Within PBE+D3(BJ), Mo4SSe7 (space group P3m1) (+1% biaxial strain in the (0001) plane) is found to have an average volume per atom of 19.7 Å³/atom. Within PBE, ordered CsCl₀.₅Br₀.₅ (space group C2/m) is found to have an average volume per atom of 47.3 Å³/atom. NbWS₃Se (space group C2/m) (biaxial ε_∥ = +0.75%, (100) plane) was studied in GFN1-xTB (tight binding) (remark: doubtful: the cells may differ in a second way, such as a distortion that only some of them made, so their differences needn't come from the stated change), where its average volume per atom equals 17.2 Å³/atom. Within PET-OMat-S (machine-learned potential), petedunnite (CaZnSi₂O₆) is found to have an average volume per atom of 11.6 Å³/atom. In the lab, it shows a volume of 11.10 Å³/atom (298 K, diffraction). Within optB88-vdW, ordered Si₀.₅Ge₀.₅ (space group Cm) (pressure: 1 GPa) is found to have an average volume per atom of 22.7 Å³/atom. C15 ZrV₂ (space group Fd3̄m) (biaxial ε_∥ = -1.2%, (001) plane) was studied in PBEsol, where its average volume per atom equals 15.8 Å³/atom. As measured, unstrained ZrV2 (Fd-3m) has a volume of 17.01 Å³/atom (diffraction). Cd3In2GeO8 (space group Cm) (-1.5% biaxial strain in the (001) plane) was studied in PBEsol, where its average volume per atom equals 13.4 Å³/atom. ScAlO₃ (space group R32) was studied in SevenNet-l3i5+D3(BJ) (machine-learned potential), where its average volume per atom equals 10.1 Å³/atom. Measurements on ScAlO3 (Pnma) find a volume of 9.30 Å³/atom (283 K, diffraction). Within PBEsol, ordered Hf₀.₈Zr₀.₂O₂ (space group C2/m) (pressure: 10 GPa) is found to have an average volume per atom of 10.2 Å³/atom. Within optB88-vdW, PtSiCSn (space group P3m1) (biaxial ε_∥ = -0.75%, (0001) plane) is found to have an average volume per atom of 16.7 Å³/atom. Within PBE, TiRh₂CuAl₈ (space group Cmmm) is found to have an average volume per atom of 17.7 Å³/atom. Within r2SCAN, RbSn₂N₃O₁₂ (space group R3̄) is found to have an average volume per atom of 11.1 Å³/atom.